First-principles data

We ran DFT-r2SCAN on Sr<sub>4</sub>As<sub>2</sub>ClBr in P-1, triclinic (1.5 GPa) and found that its atomic volume is 30.5 A^3/atom. We ran PET-OMAD-S (machine-learned potential) on RuNb<sub>3</sub> in Pm-3n, cubic (uniaxial [111] strain of -0.5%) and found that its atomic volume is 16.6 A^3/atom. We ran MACE-MPA-0 (machine-learned potential) on SnCdCu<sub>2</sub>SeTe<sub>3</sub> in Ama2, orthorhombic and found that its atomic volume is 29.8 A^3/atom. We ran DFT-PBEsol on Ge<sub>3</sub>Si<sub>4</sub>C<sub>5</sub> in P3m1, trigonal and found that its atomic volume is 12.5 A^3/atom. When Cd<sub>2</sub>AgCu<sub>3</sub>Si<sub>2</sub>Te<sub>8</sub> in C2, monoclinic is calculated with DFT-r2SCAN, the atomic volume is 28.8 A^3/atom. We ran SG4 on CdTa<sub>2</sub> in Fmmm, orthorhombic and found that its atomic volume is 18.3 A^3/atom. We ran DFT-r2SCAN on lanthanum niobate (LaNbO<sub>4</sub>) in I4<sub>1</sub>/amd, tetragonal and found that its atomic volume is 16.5 A^3/atom. Measurements on LaNbO4 (C2/c) find a volume of 13.95 Å³/atom (diffraction). We ran DFT-r2SCAN on LaMnTiGe2 in I-4m2 (remark: doubtful) and found that its atomic volume is 20.2 A^3/atom. When Cu<sub>2</sub>MgGeSe<sub>4</sub> in I-4, tetragonal is calculated with DFT (LDA), the atomic volume is 21.7 A^3/atom. We ran PET-OMAD-S+D3(BJ) (machine-learned potential) on Pt<sub>2</sub>SnHfS<sub>8</sub> in C2/m, monoclinic (C2/m chemical order, 67% hetero-pairs) and found that its atomic volume is 19.6 A^3/atom. We ran DFT-PBEsol on Ba<sub>6</sub>SiGeO<sub>2</sub> in I-42m, tetragonal (uniaxial [110] strain of -3%) and found that its atomic volume is 29.1 A^3/atom. We ran DFT-r2SCAN on W<sub>4</sub>TaZrTi<sub>2</sub>Si<sub>4</sub> in Amm2, orthorhombic and found that its atomic volume is 15.2 A^3/atom. When rhombohedral Cr2Se3 in R-3 is calculated with SevenNet-l3i5 (machine-learned potential), the atomic volume is 20.6 A^3/atom. Experimentally, it has a volume of 19.49 Å³/atom (diffraction). When SnCl<sub>3</sub>F<sub>3</sub>Si in C2/m, monoclinic is calculated with DFT (LDA), the atomic volume is 21.4 A^3/atom. When SnZr<sub>3</sub>N in Cmcm, orthorhombic is calculated with DFT-r2SCAN, the atomic volume is 18.4 A^3/atom. We ran SCAN+rVV10 on ordered GaTe<sub>0.5</sub>Se<sub>0.5</sub> in P-3m1, trigonal (P-3m1 chemical order, 0% hetero-pairs) and found that its atomic volume is 27.6 A^3/atom. We ran rev-vdW-DF2 on SeOCl2 in Pca21 and found that its atomic volume is 22.7 A^3/atom. When Ga<sub>2</sub>Co<sub>3</sub> in P4/mmm, tetragonal is calculated with DFT-PBEsol, the atomic volume is 11.3 A^3/atom. We ran DFT-r2SCAN on In8Al2N8BiSb in Pm and found that its atomic volume is 17.9 A^3/atom. We ran PET-MAD-S 1.6 (machine-learned potential) on B2 InPd and found that its atomic volume is 17.6 A^3/atom. When Al<sub>6</sub>N<sub>5</sub>P in R3, rhombohedral is calculated with DFT-HSE06, the atomic volume is 11.7 A^3/atom. When Ti6CoPd in I4/mmm is calculated with DFT-PBEsol, the atomic volume is 15.1 A^3/atom. When VMoP2 in P63/mmc is calculated with DFT-r2SCAN, the atomic volume is 13.8 A^3/atom. When Zr<sub>2</sub>Hf<sub>2</sub>CN<sub>3</sub> in P3m1, trigonal (3 GPa) is calculated with DFT-r2SCAN, the atomic volume is 11.9 A^3/atom.